With GGA-PBEsol, we obtain for Mn2NiSi [No. 139] a cell volume per atom of 10.9 A^3/atom. Calculations on VSn2PtS8 [No. 164] (FM spin arrangement) with r2SCAN+rVV10 yield a cell volume per atom of 20.7 A^3/atom. Calculations on Ga3Al2N4As [Cm] with GGA-PBEsol yield a cell volume per atom of 12.7 A^3/atom. With HSEsol, we obtain for Sr3TiPbO7 [No. 107] a cell volume per atom of 13.9 A^3/atom. With r2SCAN+D3(BJ), we obtain for Al6Te7Se [No. 6] (under 1 GPa) a cell volume per atom of 25.6 A^3/atom. Calculations on Pb2FeNbO6 [No. 225] (uniaxially strained by +1.6% along [110]) with GGA-PBEsol (remark: not the ground state) yield a cell volume per atom of 12.7 A^3/atom. Calculations on Cu2ZnGeS3Te [No. 1] (ordered P1 structure with 42% unlike-atom pairs) with PET-OMat-S (machine-learned potential) yield a cell volume per atom of 21.1 A^3/atom. Calculations on Fe3Pt2PdNi6 [No. 25] (under 2.5 GPa) with SevenNet-0 (machine-learned potential) yield a cell volume per atom of 12.1 A^3/atom. With GGA-PBEsol, we obtain for Ti2TaMoRh2 [No. 99] a cell volume per atom of 15.2 A^3/atom. Calculations on CsClF [No. 139] with SevenNet-0 (machine-learned potential) yield a cell volume per atom of 30.1 A^3/atom. Calculations on UCu2Si2 [P4/nmm] (+1% biaxial strain in the (100) plane) with SevenNet-l3i5 (machine-learned potential) yield a cell volume per atom of 15.5 A^3/atom. When unstrained UCu2Si2 (I4/mmm) is measured, the volume is 15.75 Å³/atom (diffraction). Calculations on Nb2CuAl3 [R-3m] with r2SCAN meta-GGA yield a cell volume per atom of 15.1 A^3/atom.